MACE-MPA-0 (machine-learned potential) predicts that Ba₂In₃Mg [Cm] (at 1 GPa) (remark: without LO-TO splitting) has an ω_max(Γ) of 205 cm⁻¹. HSE predicts that Au₂YZn₃ [P6/mmm] (on the lattice of YNi2Zn3) has an average DOS within approximately ±0.2 eV of the Fermi level of 0.328 states/eV per atom. HSE gives pyrite-type O₂Os an average DOS within approximately ±0.4 eV of the Fermi level of 0.300 states/eV per atom. GGA-PBEsol predicts that TaRh2Ni [P4/mmm] has an average DOS within approximately ±0.2 eV of the Fermi level of 0.839 states/eV per atom, an average Fermi velocity of 2.760 10⁵ m/s, a shear modulus (VRH average) of 136.4 GPa, a polycrystalline Young's modulus (Hill) of 351.2 GPa, a C11 of 403.5 GPa and a C12 of 196.9 GPa. r²SCAN gives Ta2ZrSi3C6 [P3m1] a D_calc of 6.703 g/cm^3, a mean nearest-neighbour (NN) spacing of 1.973 angstrom, an a of 3.244 angstrom, a unit-cell edge length c of 16.56 angstrom and an average of the 4 shortest interatomic distances from the Zr site of 2.153 angstrom. AK13 predicts that half-Heusler IrSbTi has a relative permittivity εr (electronic contribution, averaged over directions) of 16.84, an orientationally averaged refractive index in the long-wavelength limit of 4.103 and a birefringence (ne − no) of 0.000. GGA-PBEsol gives ordered Sn₀.₆Si₀.₃Ge₀.₁ [R3m] an ω_max(Γ) of the simulation cell of 353.6 cm⁻¹ and a mixing energy relative to Sn₃Ge₂ and Sn₃Si₂ in the R3m structure of 5.589 meV/atom. HISS+SOC gives CoIn₄ [Pm3̄m] a calculated electronic band gap of 0.00 eV. GGA-PBEsol gives B₈ScV₃ [P6/mmm] an electron-phonon resistivity at 300 K of 11.6 micro-ohm cm. GGA-PBEsol gives CuTi₅ [Cmmm] an average DOS within approximately ±0.2 eV of the Fermi level of 1.491 states/eV per atom, a shear modulus (VRH average) of 32.31 GPa, a polycrystalline Young's modulus (Hill) of 89.05 GPa, a Poisson's ratio (Hill) of 0.378, a vL (polycrystal) of 5.549 km s⁻¹ and a transverse elastic wave velocity in the polycrystal of 2.456 km s⁻¹. r²SCAN gives ordered Mg₀.₅Cd₀.₅Sc [Fm3̄m] an average DOS within approximately ±0.2 eV of the Fermi level of 0.971 states/eV per atom, an average Fermi velocity of 2.620 10⁵ m/s, a free-carrier plasma energy averaged over all directions of 2.817 eV and a ρ0λ averaged over transport directions of 18.56 10⁻¹⁶ Ω m². rigid-ion Morse (force field) predicts that Zr2GeSiO8 [I-4] has an average volume per atom of 10.2 A^3/atom. DFT-LDA predicts that W4CuAgAl6 [C2/m] has an average DOS within approximately ±0.4 eV of the Fermi level of 0.547 states/eV per atom. r²SCAN gives CrF₆Rb [R3̄] (-1.2% biaxial strain in the (0001) plane) (remark: without LO-TO splitting) an ω_max(Γ) of 663 cm⁻¹. In experiments on TiCo2Ge (Fm-3m), the net moment is 0.497 μB/atom (roughly, at 2 K, by SQUID magnetometry, on a polycrystal). WC gives TiCo2Ge [Fm-3m] a magnetic moment of 0.50 μB per atom. r²SCAN gives Au₂CuTa₄ [Cmmm] (remark: without LO-TO splitting) an ω_max(Γ) of 280 cm⁻¹. r²SCAN predicts that Nb₃Ni [Pm3̄n] has a K0 of 192 GPa. GGA-PBEsol gives Li3MoO3F3 [R3] (+2% biaxial strain in the (0001) plane) an average volume per atom of 10.5 A^3/atom. SevenNet-l3i5 (machine-learned potential) gives Al₂FeRh₃ [P4/mmm] an average volume per atom of 13.3 A^3/atom. r²SCAN gives F₆MnPt [R3̄] (+1% uniaxial strain along [11-20]) a magnetic moment of 0.00 μB per atom. GGA-PBEsol predicts that AuGaMgY [F4̄3m] (remark: doubtful) has an average DOS within approximately ±0.2 eV of the Fermi level of 0.335 states/eV per atom and an average Fermi velocity of 8.335 10⁵ m/s. Experimentally, O4SiZn2 (willemite, R-3) at ambient pressure has a refractive index of 1.69 (at 589 nm, single value) and a size of the birefringence of 0.03 (at 589 nm). r2SCAN+D3(BJ)-ATM gives O₄SiZn₂-II (at 9 GPa) a lowest Γ-point phonon frequency excluding acoustic modes (imaginary reported as negative) of 80.47 cm⁻¹, a relative permittivity εr (electronic contribution, averaged over directions) of 3.215, an orientationally averaged refractive index in the long-wavelength limit of 1.793 and a birefringence (ne − no) of -0.019. r²SCAN predicts that L10 AuCu (-0.8% uniaxial strain along [001]) has an average DOS within approximately ±0.2 eV of the Fermi level of 0.283 states/eV per atom. r²SCAN gives In5GaAs2Sb4 [Cm] an average volume per atom of 31.8 A^3/atom.